## CuAl2-type iron distannide
DFT (PBEsol) results
remark: not the ground state
cell length a: 6.436 Å
c: 5.250 Å
measured: a = 6.539, c = 5.325 Å (C16)

## LaScZn2 [P4/mmm]
DFT (PBEsol) results
density of electronic states g(E) within roughly 0.4 eV on either side of the Fermi level: 0.928 states/eV per atom

## Br₂K [C2/m, No. 12], (010) surface plane, 4.9 Å film
DFT (PBEsol) results
ionisation energy: 6.27 eV

## Br₅Li₃Tl₂ [C2/m, No. 12], (010) surface plane, 8.3 Å film
DFT (PBEsol) results
ionisation energy: 6.19 eV

## AuBaInZn [R3m, No. 160], (112̄0) surface plane, 11.4 Å film
DFT-LDA results
remark: doubtful: it includes the strain energy of another functional's geometry
surface energy γ: 0.96 J/m2

## strontium orthostannate (Sr₂SnO₄) [Cmce, No. 64], (110) surface plane, 13.0 Å film
WC results
calculated band gap: 2.18 eV
measured: bulk Sr2SnO4 (Cmce): optical gap = 4.6 eV (roughly, at an unstated temperature, by optical absorption)

## Al₂FeMn [I4̄m2, No. 119], point defect Ge(Al) (site 2 of 2), 1 in 18
r2SCAN meta-GGA results
density of electronic states g(E) within roughly 0.4 eV on either side of the Fermi level: 0.493 states/eV per atom
spin polarisation of the electronic states near the Fermi level: -56.09 %
total magnetization of the cell: 47.57 μB
max. atomic spin moment m_s: 3.144 μB

## Ni8AgCu4Sn3 [Pmmm], Ga substituting for Ni (next to 2 Ag, 4 Cu, 4 Ni and 2 Sn), 1 in 16
HSE06 hybrid DFT results
remark: doubtful: it includes the strain energy of another functional's geometry
ΔE_sub: -0.13 eV

## FeGe₂Y [R3̄m, No. 166], point defect Vac(Y)⁰, 32-atom cell
HSE06 hybrid DFT results
remark: not the ground state; doubtful: the run may have ended in a false, metastable or unconverged electronic or spin state
density of electronic states g(E) within roughly 0.4 eV on either side of the Fermi level: 0.262 states/eV per atom
spin polarisation of the electronic states near the Fermi level: -14.14 %
total magnetization of the cell: 18.61 μB
max. atomic spin moment m_s: 3.023 μB

## cubic Laves phase ytterbium dialuminide
HSE06 hybrid DFT results
density of electronic states g(E) within roughly 0.4 eV on either side of the Fermi level: 0.446 states/eV per atom

## K₂MgSnTe₄ [I4̄2m, No. 121]
PET-OMat-S+D3(BJ) (machine-learned potential) results
ΔH_f: -0.77 eV/atom

## matlockite-type BaFCl [P4/nmm], neutral F vacancy, 24-atom cell, from the pure elements
SevenNet-0 (machine-learned potential) results
E_form: 4.85 eV

## As₆Ga₇Sb [Cm, No. 8]
HSE06 hybrid DFT results
calculated largest gap near E_F: 0.848 eV
calculated gap between the highest occupied and lowest unoccupied levels: 0.848 eV

## Ag₃Al₅ [P4/mmm, No. 123], (110) surface plane, 8.1 Å film
DFT (PBEsol) results
remark: doubtful
density of electronic states g(E) within roughly 0.2 eV on either side of the Fermi level: 0.449 states/eV per atom

## Mo8Ga40Ge [R-3]
DFT-LDA results
calculated gap between the highest occupied and lowest unoccupied levels: 0.000 eV

## Sn₂Te₃ [R3̄m, No. 166], point defect P(Te) (3-fold site), 1 in 21
rVV10 results
remark: doubtful
density of electronic states g(E) within roughly 0.4 eV on either side of the Fermi level: 0.552 states/eV per atom

## AgAu₅In₆Sn₃ [P1, No. 1], point defect Bi(In) (site 1 of 6), 1 in 12
HSEsol results
density of electronic states g(E) within roughly 0.4 eV on either side of the Fermi level: 0.300 states/eV per atom

## MnCo3Ga2 [Cmmm], neutral Co vacancy (14-fold site), 24-atom cell, from the pure elements
r2SCAN+rVV10 results
remark: doubtful: it includes the strain energy of another functional's geometry
E_form: 0.71 eV

## AuCoNa₂O₄ [Amm2, No. 38]
HISS results
remark: not the ground state
max. atomic spin moment m_s: 1.783 μB

## Hf3Ti2Se8Te2, Cl substituting for Se (site 1 of 8) in a sheet, 1 in 16
r2SCAN+D3(BJ) results
ΔE_sub: -0.81 eV

## Sr4SbBr5 [C2/m], (100) surface, 9.2 Å film
HSE06 hybrid DFT results
electron affinity: 1.69 eV

## Co₉Nb₂Ta [R3̄m, No. 166], (0001) surface plane, 6.2 Å film
r2SCAN meta-GGA results
net spin moment: 0.72 μ_B/atom

## Rb3LuSc2Po6 [C2/m]
LC-ωPBE results
bulk modulus B: 31 GPa

## InMg₂N [R3̄m, No. 166], (112̄0) surface plane, 8.0 Å film
optB88-vdW results
remark: doubtful: it includes the strain energy of another functional's geometry
surface energy γ: 1.24 J/m2

## AlBaMgPt₂ [I4̄m2, No. 119], (100) surface plane, 4.3 Å film
r2SCAN meta-GGA results
surface energy γ: 0.88 J/m2

## NiRuSi₂Sr [I4̄m2, No. 119], (100) surface plane, 4.0 Å film
r2SCAN meta-GGA results
work function Φ: 4.12 eV

## Ru₄ScSn₃ [I4/mmm, No. 139]
PET-OMat-S (machine-learned potential) results
modulus of rigidity (Hill average): 85.78 GPa
Young's modulus E in the Hill approximation: 220.8 GPa
elastic stiffness constant C11: 288.7 GPa
elastic stiffness constant C12: 126.0 GPa
elastic stiffness constant C13: 103.7 GPa
elastic stiffness constant C33: 308.1 GPa

## Cu₂LaSi₂Y [P3̄m1, No. 164], (112̄0) surface plane, 8.3 Å film
HSE06 hybrid DFT results
remark: doubtful: the cells may differ in a second way, such as a distortion that only some of them made, so their differences needn't come from the stated change
work function Φ: 3.45 eV

## Hf4V3Fe3W2 [R-3m]
BEEF-vdW results
remark: doubtful: it includes the strain energy of another functional's geometry
ΔH_f: -0.14 eV/atom

## Cd₃Zr [Pm3̄m, No. 221]
r2SCAN meta-GGA results
density of electronic states g(E) within roughly 0.4 eV on either side of the Fermi level: 0.724 states/eV per atom

## L21 Co₂GaMn
PBEsol+DMFT results
largest long-lived d-shell local moment in the paramagnetic state: 3.299 μB
maximum short-time (τ = 0) d-shell moment: 3.510 μB

## TaMo2MnRu2 [I4/mmm]
r2SCAN meta-GGA results
remark: doubtful: the cell and its end members may not have kept one structure
E_mix (ref. Ta₃MnRu₂ and Mo₃MnRu₂, both P4/mmm): 102.2 meV per atom